1. K$_{3}$SeTaTe$_{3}$ (R3m), +1% uniaxial strain parallel to [0001]: r²SCAN hole mass (harmonic mean over directions) 0.710 m_e
2. MgSe$_{2}$Te$_{3}$Zn$_{4}$ (R3m), -2% uniaxial strain parallel to [11$\bar{2}$0]: r²SCAN hole mass (harmonic mean over directions) 0.297 m_e, energy relative to the unstrained cell 2.324 meV/atom, uniaxial stress, positive in tension -1.352 GPa
3. Pb$_{3}$Se$_{5}$TeZn$_{3}$ (P3m1): r²SCAN hole mass (harmonic mean over directions) 0.342 m_e
4. Br$_{4}$C$_{4}$S$_{3}$ (P$\bar{1}$), at 1 GPa: HSE06+D3 (remark: doubtful: two programs disagree under rVV10) hole mass (harmonic mean over directions) 2.825 m_e
5. AlInS$_{4}$Sr (P4/nbm): GGA-PBEsol hole mass (harmonic mean over directions) 1.037 m_e, shear modulus (Hill average) 19.86 GPa, Young's modulus (Hill average) 50.44 GPa, elastic constant C11 60.99 GPa, elastic constant C12 18.67 GPa
6. BiFeNa$_{2}$O$_{4}$ (P2/m): GGA-PBEsol (remark: doubtful) hole mass (harmonic mean over directions) 0.724 m_e
7. AlGa$_{4}$InO$_{12}$Sc$_{2}$ (C2), +2% uniaxial strain parallel to [100]: GGA-PBEsol (remark: doubtful) hole mass (harmonic mean over directions) 2.331 m_e
8. Na$_{2}$Sb$_{2}$Th (P$\bar{3}$m1), [1$\bar{1}$00]–[11$\bar{2}$0] shear strain: +0.75%: HSE (remark: doubtful) hole mass (harmonic mean over directions) 0.324 m_e
9. C$_{10}$H$_{8}$I$_{2}$N$_{2}$Pt (C2/c): TASK (remark: doubtful) hole mass (harmonic mean over directions) 3.625 m_e
10. BiF$_{6}$Mo (R$\bar{3}$): MGGAC (remark: doubtful) hole mass (harmonic mean over directions) 3.135 m_e
11. Sr2Ni3O8 (C2/m): GGA-PBEsol (remark: doubtful) hole mass (harmonic mean over directions) 3.054 m_e
12. BaO$_{2}$Pb (P4/mmm): OFR2 hole mass (harmonic mean over directions) 0.169 m_e
13. CsOsF6 (R-3m), +1% uniaxial strain along [1-100], other dimensions held: GGA-PBEsol (remark: doubtful: two programs disagree under PBEsol) hole mass (harmonic mean over directions) 9.137 m_e
14. PbSe$_{5}$Sr$_{4}$ (I4/mmm), fixed Sr$_{4}$PbS$_{5}$ cell: LAK hole mass (harmonic mean over directions) 0.211 m_e
15. thionyl chloride (P2$_{1}$/c), at 1 GPa: HSE06+D3 (remark: doubtful) hole mass (harmonic mean over directions) 4.723 m_e
16. C$_{10}$H$_{14}$O$_{4}$Pt (P$\bar{1}$), +1% biaxial strain parallel to (001), zero out-of-plane strain: rVV10 (remark: doubtful) hole mass (harmonic mean over directions) 2.537 m_e
17. YScGa2O6 (P-3): GGA-PBEsol hole mass (harmonic mean over directions) 1.703 m_e
18. BaSrAgSb (F-43m): DFT-LDA (remark: doubtful: the gap is so narrow that the bands may be inverted) hole mass (harmonic mean over directions) 0.233 m_e
19. Be$_{2}$Mg$_{3}$Se$_{4}$Te (R3m): r²SCAN hole mass (harmonic mean over directions) 0.487 m_e
20. carbon ditelluride (P4$_{2}$/mnm): r²SCAN+D3(BJ) hole mass (harmonic mean over directions) 0.522 m_e
21. pyrite platinum pernitride, +1.6% (001) biaxial strain: GGA-PBEsol hole mass (harmonic mean over directions) 0.234 m_e, energy relative to the unstrained cell 11.37 meV/atom, mean in-plane stress, positive in tension 12.51 GPa
22. sodium diselenide (Cmce): TASK hole mass (harmonic mean over directions) 0.910 m_e
23. Cd4SnSiO8 (P2/m), at 4.5 GPa: optB88-vdW hole mass (harmonic mean over directions) 4.870 m_e
24. chalcopyrite copper gallium telluride: GLLB-SC hole mass (harmonic mean over directions) 0.166 m_e [measured: CuGaTe2 (I-42d): hole mass = 0.65 m_e (powder, doped, 300 K, density-of-states mass from measured Seebeck and Hall data)]